Calculated properties

Task: estimate the HSE06 hybrid DFT result for Ag2GeTe2Se in Cmc21, orthorhombic.
Answer: calculated least direct gap 0.71 eV

Q: What does HSE06 hybrid DFT give for CsWOF6 in Cm, monoclinic?
A: The calculated band gap is 3.87 eV.

Task: estimate the r2SCAN0 result for HoLuF6 in Fm-3m, cubic.
Answer: density 4.80 g/cm³ and energy above competing phases 97 meV/atom

Task: estimate the r2SCAN+rVV10 result for Rb2MgHgCdTe4 in I222, orthorhombic.
Answer: shear modulus 9 GPa and Young's modulus 23 GPa

Task: estimate the r2SCAN meta-GGA result for Hf2Ti5N9 in C2/m, monoclinic.
Answer: density 7.34 g/cm³, energy above competing phases -5 meV/atom, cohesive energy 6.75 eV/atom and states at Fermi level 0.07 per eV per atom

Task: estimate the r2SCAN meta-GGA result for ordered Cu2Ga2.5Al0.5 in P-3m1, trigonal.
Answer: density 7.04 g/cm³, energy above competing phases 70 meV/atom, cohesive energy 3.40 eV/atom and states at Fermi level 0.33 per eV per atom

Task: estimate the r2SCAN meta-GGA result for Na4CaPd in Cmcm, orthorhombic.
Answer: density 2.01 g/cm³, energy above competing phases 22 meV/atom, cohesive energy 1.95 eV/atom and states at Fermi level 0.40 per eV per atom

Q: What does phonons alone in r2SCAN, at 300 K give for AgZn7Al4 in P-3m1, trigonal?
A: The mean free path of electrons at 300 K in r2SCAN is 13.6 nm.

Task: estimate the Boltzmann equation in r2SCAN, with Mg's mass set to 65.4 result for MgBe2S3 in I-4m2 (temperature: 300, grain: 20, mass of: Mg, mass: 65.4).
Answer: share of the lattice thermal conductivity that is tunnelling between modes at 300 K by the Boltzmann equation in r2SCAN, with one element's mass changed 0.47 %, share of the heat-carrying phonons' scattering that is by four-phonon collisions at 300 K by the Boltzmann equation in r2SCAN, with one element's mass changed 5.4 %, free path beyond which half of the heat is carried at 300 K by the Boltzmann equation in r2SCAN, with one element's mass changed 101.9 nm, lattice thermal conductivity along a at 300 K by the Boltzmann equation in r2SCAN, with one element's mass changed 27.94 W/(m K), lattice thermal conductivity along b at 300 K by the Boltzmann equation in r2SCAN, with one element's mass changed 27.94 W/(m K) and lattice thermal conductivity along c at 300 K by the Boltzmann equation in r2SCAN, with one element's mass changed 13.98 W/(m K)

Q: What does HSE06 hybrid DFT give for rock salt MgSe in Fm-3m, cubic?
A: The formation energy is -1.40 eV/atom.
In experiments on MgSe (Fm-3m), the formation enthalpy is -272 kJ/mol (NaCl type (B1), 298 K).

Task: estimate the r2SCAN meta-GGA result for La4Zn2O in I4/mmm, tetragonal.
Answer: calculated band gap 0.00 eV

Task: estimate the r2SCAN meta-GGA result for Na3MgAs in P4/nmm, tetragonal.
Answer: shear modulus 10 GPa and Young's modulus 25 GPa

Q: What does r2SCAN meta-GGA give for Ga2VO4 in Imma, orthorhombic?
A: The magnetic moment is 0.00 μB/atom.

Q: What does GGA-PBEsol give for the (001) surface of Re2IrAl2 in I4/mmm?
A: The work function is 4.39 eV.

Q: What does GGA-PBEsol give for Ta8MoGa2Sn in Cccm, orthorhombic?
A: The volume is 17.1 Å³/atom.

Q: What does r2SCAN meta-GGA give for RhCuSi in Pnma, orthorhombic?
A: The bulk modulus is 206 GPa.

Task: estimate the GGA-PBEsol result for LiPdBe4 in F-43m, cubic.
Answer: resistivity at 300 K of a square wire 8 nm wide 25.3 μΩ cm

Task: estimate the r2SCAN+rVV10 result for a (102) slab of SbAsTe3 in Pnma, orthorhombic.
Answer: surface energy 0.25 J/m2

Task: estimate the r2SCAN meta-GGA result for ScTiN2 in R-3m.
Answer: formation energy -2.04 eV/atom

Q: What does r2SCAN meta-GGA give for Y2Si2O7 in P21/m?
A: The volume is 12.8 Å³/atom.
As measured, it has a volume of 12.79 Å³/atom (diffraction).

Q: What does r2SCAN meta-GGA give for the (111) surface of AuCu3-type ScIn3 in Pm-3m?
A: The work function is 4.09 eV.

Q: What does r2SCAN+U give for α-VO(SO4) (temperature: 300) (remark: without scattering by spins)?
A: The lattice thermal conductivity in its best direction at 300 K by the Boltzmann equation in r2SCAN+U is 10.65 W/(m K), the mean lattice thermal conductivity with one isotope of each element at 300 K by the Boltzmann equation in r2SCAN+U is 8.49 W/(m K), the lattice thermal conductivity along a at 300 K by the Boltzmann equation in r2SCAN+U is 10.65 W/(m K), the lattice thermal conductivity along b at 300 K by the Boltzmann equation in r2SCAN+U is 10.65 W/(m K) and the lattice thermal conductivity along c at 300 K by the Boltzmann equation in r2SCAN+U is 4.06 W/(m K).

Task: estimate the HSE06 hybrid DFT result for Ag2Pd3Se4 in P21/c.
Answer: magnetic moment 0.00 μB/atom

Task: estimate the anisotropic Eliashberg theory in PBEsol result for RuB2 in Pmmn, orthorhombic.
Answer: superconducting temperature by anisotropic Eliashberg theory 0.9 K
When RuB2 (Pmmn) is measured, the superconducting temperature is 1.5 K (by magnetic susceptibility, on a polycrystal).

Q: What does Boltzmann equation in r2SCAN give for ordered K0.75Li0.25Si in P21/c, monoclinic (temperature: 300)?
A: The mean width of the phonons, as a share of their frequency, at 300 K by the Boltzmann equation in r2SCAN is 9.60 %.

Task: estimate the HSE06 hybrid DFT result for HgGa2Si2Se2 in R-3m.
Answer: least vertical distance from the electrons' band to the next, near its edge, in HSE06, up to 5 eV 0.31 eV and limited density-of-states mass of the electrons in HSE06 0.35 mₑ

Q: What does Boltzmann equation in the hybrid HSE06 give for Cs2BaW2O8 in C2/c, monoclinic (temperature: 300)?
A: The mean width of the phonons, as a share of their frequency, at 300 K by the Boltzmann equation in HSE06 is 11.88 %.

Task: estimate the r2SCAN meta-GGA result for KCr7O12 in R-3, rhombohedral (remark: the magnetic order is undecided).
Answer: largest atomic moment 2.52 μB, magnetisation 1.13 T, size of the spin polarisation at Fermi level 100 % and lead of parallel spins over the best other order 2 meV per magnetic atom

Q: What does r2SCAN meta-GGA give for CsKrF3 in Cmmm, orthorhombic?
A: The bulk modulus is 21 GPa.

Task: estimate the HSE06 hybrid DFT result for Lu4HfGe2O12 in Pmmn, orthorhombic.
Answer: formation energy -3.10 eV/atom

Q: What does r2SCAN meta-GGA give for In2Sn5Ir4Te6 in P1?
A: The shear modulus is 53 GPa and the Young's modulus is 131 GPa.

Q: What does the Boltzmann equation for a metal (on r2SCAN's electron-phonon coupling, with PBEsol's spin-orbit correction) give for TaWMo2 in Fm-3m, cubic (spin-orbit: if heavy)?
A: The phonon-limited resistivity at 300 K is 5.34 μΩ cm, the phonon-limited resistivity at 300 K along the best direction in r2SCAN, with any correction for spin-orbit coupling is 5.34 μΩ cm, the ratio of the highest to the lowest resistivity by direction in r2SCAN, with any correction for spin-orbit coupling is 1.00, the mean free path of electrons at 300 K in r2SCAN, with any correction for spin-orbit coupling is 18.6 nm, the Drude lifetime of the electrons at 300 K in r2SCAN, with any correction for spin-orbit coupling is 19.2 fs and the resistivity at 300 K of a square wire 8 nm wide in r2SCAN, with any correction for spin-orbit coupling is 18.2 μΩ cm.